{"compound": "α-CaF2", "method": "r²SCAN", "Pugh's ductility index (B/G)": 2.03, "longitudinal elastic wave velocity (vl) [km/s]": 6.79, "transverse elastic wave velocity vt [km/s]": 3.71, "Debye-averaged speed of sound [km/s]": 4.13, "Debye characteristic temperature [K]": 518, "κ_min [W/(m·K)]": 1.4, "experimental value": "longitudinal speed of sound 6.696 km/s (273.1 K, Hill average of single-crystal constants), transverse speed of sound 3.66 km/s (fluorite, polycrystal), Debye temperature 514 K (single crystal, from elastic constants, low-temperature single-crystal elastic constants)"}
{"compound": "Rb3EuF6", "space_group": "R-3m", "method": "r²SCAN", "site-projected magnetic moment of Eu [μ_B]": 5.87}
{"compound": "Nb4AgGaC2", "space_group": "P-6m2", "method": "r²SCAN", "Vzz at the C nucleus [×10²¹ V/m²]": 0.06, "carbon electric field gradient (EFG) asymmetry parameter": 0.00}
{"compound": "RbMgMoF6", "space_group": "Imma", "method": "HSE06", "magnitude of the largest Mo magnetic moment within atomic spheres [μ_B]": 1.74}
{"compound": "Ni4In2N", "space_group": "I4/mmm", "method": "r²SCAN", "V/N [Å3/atom]": 13.4}
{"compound": "Au5Si2Bi2", "space_group": "P-1", "method": "r²SCAN", "interband contribution to ε2 at 3 eV": 12, "interband contribution to ε2 at 5 eV": 6.8}
{"compound": "RbHgUCl6", "space_group": "P-31c", "method": "r2SCAN+rVV10 shifted to the HSE06 gap", "zero-frequency electronic refractive index": 2.03, "ε∞": 4.10, "refractive index at a wavelength of 589 nm": 1.23, "long-wavelength birefringence": 0.080, "birefringence (λ = 589 nm)": 0.554, "direct-transition absorption onset at α = 1 × 10⁴ cm⁻¹ [eV]": 1.49}
{"compound": "MnCo3Ge2", "space_group": "P-3m1", "method": "r²SCAN", "E_form [eV atom⁻¹]": -0.16}
{"compound": "CrPt9Sn2", "space_group": "P4/mmm", "method": "r²SCAN", "Cr 3d projected DOS at the Fermi level (states/eV per Cr atom)": 2.81, "Pt 5d projected DOS at the Fermi level (states/eV per Pt atom)": 0.82, "Sn 5s projected DOS at the Fermi level (states/eV per Sn atom)": 0.069, "Sn 5p projected DOS at the Fermi level (states/eV per Sn atom)": 0.14}
{"compound": "Cr3CoB3", "space_group": "Cmcm", "method": "r²SCAN", "net magnetic moment μ [μB/atom]": 0.00}
{"compound": "Hf5Ga3B", "space_group": "P63/mcm", "method": "r²SCAN", "interband contribution to ε2 at 0.5 eV": 51, "interband contribution to ε2 at 0.75 eV": 44, "interband contribution to ε2 at 1 eV": 31, "interband contribution to ε2 at 1.25 eV": 24, "interband contribution to ε2 at 1.5 eV": 25, "interband contribution to ε2 at 2 eV": 21}
{"compound": "Li3Ra2TaN4", "space_group": "C2/c", "method": "r²SCAN", "Vzz at the Ra nucleus [×10²¹ V/m²]": -25.5, "radium electric field gradient (EFG) asymmetry parameter": 0.61, "Vzz at the Ta nucleus [×10²¹ V/m²]": -4.37, "tantalum electric field gradient (EFG) asymmetry parameter": 0.71, "absolute value of the nuclear quadrupole coupling constant of tantalum [MHz]": 335, "highest ν_NQR(Ta) [MHz]": 68.0}
{"compound": "FeRu4ZnGa2", "space_group": "P4/mmm", "method": "r²SCAN", "Vzz at the Zn nucleus [×10²¹ V/m²]": 0.09, "zinc electric field gradient (EFG) asymmetry parameter": 0.10, "absolute value of the nuclear quadrupole coupling constant of zinc [MHz]": 0.272, "highest ν_NQR(Zn) [MHz]": 0.082}
{"compound": "PdClF2", "space_group": "P1", "method": "r²SCAN", "occupation n_4d per Pd atom": 8.1, "barycentre of the filled part of the Pd 4d band referenced to the valence band edge Ev [eV]": -3.25, "occupation n_3p per Cl atom": 5.2, "barycentre of the filled part of the Cl 3p band referenced to the valence band edge Ev [eV]": -2.92, "occupation n_2p per F atom": 5.6, "barycentre of the filled part of the F 2p band referenced to the valence band edge Ev [eV]": -3.92}
{"compound": "NH4AsO2", "space_group": "P21/c", "method": "r2SCAN+rVV10", "Pugh's ductility index (B/G)": 1.63, "longitudinal elastic wave velocity (vl) [km/s]": 4.07, "transverse elastic wave velocity vt [km/s]": 2.37, "Debye-averaged speed of sound [km/s]": 2.63, "Debye characteristic temperature [K]": 373, "κ_min [W/(m·K)]": 1.1}
{"compound": "Sr2TiO4", "space_group": "P21/c", "method": "r²SCAN", "Pugh's ductility index (B/G)": 2.17, "longitudinal elastic wave velocity (vl) [km/s]": 5.59, "transverse elastic wave velocity vt [km/s]": 2.99, "Debye-averaged speed of sound [km/s]": 3.34, "Debye characteristic temperature [K]": 398, "κ_min [W/(m·K)]": 1.0}